First-principles data

At the hybrid DFT (HSE06) level, BaSrZnWO6 [F-43m] shows a calculated least direct gap of 4.59 eV. In the lab, BaSrZnWO6 (Fm-3m) shows a band gap of 3.5 eV (powder, 295 K, diffuse reflectance). According to r²SCAN+rVV10, NdBi [Fm-3m] has a density of 8.64 g/cm³ and a states at Fermi level of 0.118 per eV per atom. At the r²SCAN+rVV10 level, SrZn4O5 (11-20) [P3m1] (remark: the crystal distorts in a learned potential) shows a semilocal electron affinity of 3.42 eV and a semilocal ionisation energy of 3.87 eV. According to HSE06 (on a learned potential's structures, which DFT didn't relax again where its forces were small, with any size correction from that potential's own relaxations, and in HSE06's lattice), FeGa2O4 [Imma] has a migration barrier for interstitial Cu along the easiest path, by HSE06 of 0.48 eV. According to r²SCAN+rVV10, against HSE06's band edges, a P-on-Si substitution in SiSeS [P21/c] has a defect's donor level, below the conduction-band bottom of 1.80 eV, a defect's acceptor level, above the valence-band top of 2.06 eV and a defect's deepest level, from the nearer band edge of 1.80 eV. According to r²SCAN+U, Al2VO5 [Cmcm] has a calculated band gap of 0.69 eV. According to DFT (r2SCAN), MgV4O10 [P-1] has a shear modulus of 51 GPa and a Young's modulus of 125 GPa. At the DFT (PBEsol) level, Ca3Au3In (013) [Pnma] shows a surface energy of 0.84 J/m2. According to DFT (r2SCAN), Mn10Pb3Si3 [Cm] has a shear modulus of 25 GPa and a Young's modulus of 65 GPa. According to hybrid DFT (HSE06), Y7Cu3Te12 [P1] has a calculated least direct gap of 1.79 eV and a calculated band gap with spin-orbit coupling of 0.73 eV. According to DFT (r2SCAN), Er3Rh2In3 [P-62m] has a shear modulus of 39 GPa and a Young's modulus of 102 GPa. According to DFT (r2SCAN), the (100) surface of Zr4CoAg [P4/mcc] (no spin) has a work function of 3.55 eV. At the r²SCAN+U level, α-MnMoO4 shows a mean surface energy of the equilibrium shape of 0.30 J/m², a share of the equilibrium shape on its main form of face of 74 %, a flatness of the equilibrium shape of 1.03, an elongation of the equilibrium shape of 1.67, a sphericity of the equilibrium shape of 0.79 and a formation energy of a 5 nm particle of -2.009 eV per atom. At the DFT (r2SCAN) level, Gd12Ta3PO28 [C2/m] (remark: the magnetic order is undecided) shows a net moment of 0.00 μB/atom. According to r²SCAN+rVV10, CaGdMg2 (103) [P4/mmm] has a work function of 3.32 eV. At the RPBE level, Heusler YPd2In (110) (remark: on (110), with the saddle 2.66 eV below the gas) shows a barrier to splitting gaseous O2 in RPBE of 0.00 eV. At the r²SCAN+rVV10 level, the (01-11) facet of (CS2)(S12) [R-3m] shows a surface energy of 0.15 J/m2. According to G0W0 with the Wannier-Mott model (from r²SCAN), orthorhombic perovskite CaZrS3 (remark: with the binding by the Wannier-Mott model) has a calculated optical gap by G0W0 and the Bethe-Salpeter equation of 2.26 eV and an energy of the lowest direct exciton by G0W0 and the Bethe-Salpeter equation of 2.26 eV. At the DFT (r2SCAN) level, LiZr2N3 [Cmcm] shows a volume of 13.8 Å³/atom. According to DFT (r2SCAN), Mg4Rh5In [P4/mmm] has an energy of the cheapest swap of two unlike atoms of -0.47 eV. According to r²SCAN+rVV10, CsCaBr3 [Pnma] has a net moment of 0.00 μB/atom. At the DFT (r2SCAN) level, YbSi3 [I4/mmm] shows a density of 6.28 g/cm³, an energy above competing phases of 111 meV/atom, a cohesive energy of 4.31 eV/atom and a states at Fermi level of 0.56 per eV per atom. According to r²SCAN+rVV10, Y3ThBi4 [Cmmm] has a volume of 31.8 Å³/atom. At the r²SCAN+rVV10 level, CsHg5Cl11 [C2/m] shows a net moment of 0.00 μB/atom.